Task: estimate the PET-OMat (a learned potential that was trained on PBE), at its own relaxed structure and not DFT's result for α-BeBr2.
Answer: cell volume per atom 35.7 Å³ per atom
When it is measured, the volume is 26.77 Å³/atom (diffraction).

Task: estimate the HSE06 result for type-a KCuF3.
Answer: calculated band gap Eg 4.58 eV